Crystal; Symmetry; Case; Functional; Volume per atom [Å^3/atom]; experimental value
antiperovskite MgCNi3; -; at 3 GPa; DFT-PBEsol; 10.6; -
LaLiGe; P6_3mc; -; DFT-PBEsol; 22.7; -
L12 PdCu3; Pm-3m; -; vdW-DF-cx; 12.3; volume = 12.56 Å³/atom (diffraction)
infinite-layer CaCuO2; -; at 10 GPa; DFT-PBEsol; 10.7; -
ScZn; Fd-3m; -; DFT-PBEsol; 17.9; ScZn (Pm-3m): volume = 18.80 Å³/atom (diffraction)
Hf2Au; I4/mmm; -; DFT-PBEsol; 19.7; volume = 20.19 Å³/atom (diffraction)
Cu3Au-type Pd3Sn; -; -; rev-vdW-DF2; 16.6; volume = 15.71 Å³/atom (diffraction)
TiNbCu2; P-6m2; -; DFT-PBEsol; 14.3; -
TaMo; P4/mmm; (3,3) superlattice; EAM (force field); 16.7; -
InGaN2; P-4m2; uniaxial [001] strain of -1.2%; DFT-PBEsol; 13.2; -
W7Ta; Pm-3; -; DFT-PBEsol; 16.2; -
hexagonal molybdenum monophosphide; -; uniaxial [11-20] strain of -0.5%; PET-OMAD-S (machine-learned potential); 14.0; unstrained MoP (P-6m2): volume = 14.35 Å³/atom (diffraction)
IrSn2; Fm-3m; -; DFT-PBE; 22.7; volume = 21.22 Å³/atom (diffraction)
IrAl3; P6_3/mmc; -; r²SCAN+SOC; 15.3; -
gallium monophosphide (GaP); -; -1.6% equibiaxial strain in (001); DFT-PBE; 20.8; unstrained GaP (F-43m): volume = 20.24 Å³/atom (diffraction)
RuMg; P-6m2; -; DFT (LDA); 14.5; -